In experiments on As2O3 (monoclinic, P21/c), the band gap is 4.0 eV. With EV93, we obtain for arsenic trioxide in Fdd2 a calculated smallest direct gap of 4.193 eV.

With PBEsol, we obtain for NaK2I3 in I4/mmm a hole mass (harmonic mean over directions) of 0.994 m_e, a shear modulus (Hill average) of 6.74 GPa, a Young's modulus (Hill average) of 17.28 GPa, an elastic constant C11 of 21.41 GPa and an elastic constant C12 of 13.56 GPa.

Calculations on Au2Si in Fm-3m with PET-MAD-S 1.6 (machine-learned potential) yield a volume of 18.1 Å³ per atom.

Experiment gives unstrained ZnGeN2 (Pna21) a highest zone-centre phonon of 785.9 cm⁻¹ (single crystal, polarized micro-Raman). With PBEsol, we obtain for chalcopyrite zinc germanium nitride (+1% (001) biaxial strain) (remark: without LO-TO splitting) a highest zone-center phonon of 738 cm⁻¹.

Calculations on AuBaGeIn2 in I4mm with HSE06 yield a density of states within about 0.2 eV of the Fermi level of 0.259 states/eV per atom.

With r²SCAN, we obtain for Ag2HgS2Se2Sn in Fmm2 (+1.2% (001) biaxial strain) a lattice constant a of 8.326 Å, a lattice constant b of 8.558 Å, a lattice constant c of 11.92 Å, a density of 5.919 g/cm³, a mean distance to the nearest neighbour of 2.516 Å and a shortest distance from Hg to its first shell of neighbours of 2.633 Å.

With PET-OMat-S (machine-learned potential), we obtain for LaPdZn2Al in Imm2 a volume of 20.1 Å³ per atom.

With PBEsol, we obtain for CaCu2Zn3 in P6/mmm a formation energy of -0.22 eV per atom.

Measurements on Se (hexagonal selenium, P3121) find a band gap of 1.8 eV (quoted experimental value). Calculations on Se in I4/mmm with LDA (remark: doubtful: the cell's symmetry or starting geometry may have kept it from a lower structure) yield a calculated band gap of 0.00 eV.

With PBEsol+D3(BJ), we obtain for Mg4STe3 in Cm (-1% biaxial strain in the (001) plane) a calculated band gap of 1.93 eV.

Calculations on PbMgSSe in C2/m with PET-OMat-S (machine-learned potential) yield a formation energy of -0.86 eV per atom.

Calculations on S3TeZr2 in P3m1 with HSE12s yield a calculated band gap of 0.00 eV.